DFT results

| crystal | symmetry | functional | remark | result | expt. |
|---|---|---|---|---|---|
| RbTlSe₂O₈ | R3̄, rhombohedral | r2SCAN | - | theoretical minimum direct energy gap 2.80 eV; theoretical E_gap with SO coupling 2.67 eV | - |
| WMgBa₂N₄ | Pmmn, orthorhombic | HSE06 | - | theoretical minimum direct energy gap 2.46 eV; theoretical E_gap with SO coupling 2.26 eV; theoretical smallest direct gap including spin–orbit coupling (SOC) 2.47 eV | - |
| double perovskite OsFeCa₂O₆ | - | HSE06 | - | theoretical minimum direct energy gap 2.45 eV | band gap = 1.2 eV |
| C₁₃H₉FO₃ | P1̄, triclinic | HSE06 | - | theoretical minimum direct energy gap 4.13 eV; theoretical E_gap with SO coupling 4.02 eV | - |
| K₂C₂O₄·H₂O | C2/c, monoclinic | HSE06 | - | theoretical minimum direct energy gap 5.37 eV; theoretical E_gap with SO coupling 5.33 eV | - |
| C₂₄H₃₀Ho₂O₁₈P₆ | P1̄, triclinic | HSE06 | 4f levels left out | theoretical minimum direct energy gap 5.01 eV | - |
| TiLi₃KO₄ | P1̄, triclinic | HSE06 | - | theoretical minimum direct energy gap 6.52 eV; theoretical E_gap with SO coupling 6.45 eV | - |
| V₂RhK₃O₈ | P3̄m1, trigonal | r2SCAN | - | theoretical minimum direct energy gap 1.91 eV | - |
| C₁₂H₁₆OSe₂ | P1̄, triclinic | HSE06 | - | theoretical minimum direct energy gap 3.91 eV; theoretical E_gap with SO coupling 3.87 eV | - |
| AgSe₂O₅ | C2/c, monoclinic | HSE06 | - | theoretical minimum direct energy gap 1.68 eV | - |
| ScTb₂Na₃Te₆ | C2/m, monoclinic | HSE06 | 4f levels left out | theoretical minimum direct energy gap 2.34 eV; theoretical E_gap with SO coupling 1.33 eV; theoretical smallest direct gap including spin–orbit coupling (SOC) 2.05 eV | - |
| MnMgAc₂S₅ | Cmc2₁, orthorhombic | HSE06 | - | theoretical minimum direct energy gap 2.39 eV; theoretical E_gap with SO coupling 2.19 eV | - |
| Sn₂Ru₃Nb₂ | R3m, rhombohedral | HSE06 | - | theoretical minimum direct energy gap 1.44 eV; theoretical E_gap with SO coupling 0.70 eV; theoretical smallest direct gap including spin–orbit coupling (SOC) 1.38 eV | - |
| Sr2CuF8 | P-1 | r2SCAN | - | theoretical minimum direct energy gap 1.29 eV | - |
| MgSb₂S₄ | C2/m, monoclinic | HSE06 | - | theoretical minimum direct energy gap 2.47 eV; theoretical E_gap with SO coupling 1.94 eV; theoretical smallest direct gap including spin–orbit coupling (SOC) 2.43 eV | - |
| Bi₂ErTl₃Se₆ | C2/m, monoclinic | HSE06 | 4f levels left out | theoretical minimum direct energy gap 1.61 eV | - |